Simulation summary

formula, symmetry, functional, average volume per atom [Å³ per atom], experiment
zircon-type neodymium vanadate, -, r2SCAN meta-GGA, 15, volume = 14.39 Å³/atom (diffraction)
VW4, I4/m, r2SCAN meta-GGA, 15, -
thallium(III) fluoride, "R3̄c, #167", r2SCAN meta-GGA, 16, TlF3 (Pnma): volume = 12.25 Å³/atom (diffraction)
HgAlO₂, "P6₃/mmc, #194", r2SCAN meta-GGA, 12, -
orthorhombic vanadium pentoxide, "Pmmn, #59", r2SCAN meta-GGA, 13, "volume = 12.80 Å³/atom (292 K, diffraction)"
C11b NbSi2, I4/mmm, r2SCAN meta-GGA, 15, NbSi2 (P6222): volume = 14.60 Å³/atom (diffraction)
scandium pyrogermanate, "C2/c, #15", r2SCAN meta-GGA, 10, -
Mg2PdH2, I4/mmm, DFT (PBEsol), 12, -
lanthanum sulfide iodide, "Pbca, #61", r2SCAN+rVV10, 32, -
Cu₂AlBSe₄, "I4̄2m, #121", HSE06 hybrid DFT, 19, -
pyrochlore lanthanum stannate, -, r2SCAN meta-GGA, 14, -
TiMoH3, P4/nmm, r2SCAN meta-GGA, 8, -
Li₂TlFeF₆, "R3̄, #148", r2SCAN+U, 13, -
MnPd₂As, "Fm3̄m, #225", r2SCAN meta-GGA, 15, -
ZrPdCuBi, "F4̄3m, #216", r2SCAN meta-GGA, 19, -
M'-type lutetium tantalate, -, r2SCAN meta-GGA, 12, volume = 11.92 Å³/atom (diffraction)
BaAuSb, "P6̄m2, #187", DFT (PBEsol), 30, BaAuSb (P63/mmc): volume = 30.23 Å³/atom (diffraction)
Ra3Al2Sn2, Immm, r2SCAN meta-GGA, 39, -
L12 Pd₃Pb, -, r2SCAN meta-GGA, 17, volume = 16.16 Å³/atom (diffraction)
LiHf₂Re, "Fm3̄m, #225", r2SCAN meta-GGA, 18, -
Hf₃Zr₃N, "R3, #146", r2SCAN meta-GGA, 20, -
scheelite-type lutetium arsenate, -, r2SCAN+rVV10, 11, LuAsO4 (I41/amd): volume = 12.53 Å³/atom (diffraction)
BeHfF6, R-3, rev-vdW-DF2, 12, -
LiCuCl2, R-3m, r2SCAN meta-GGA, 21, -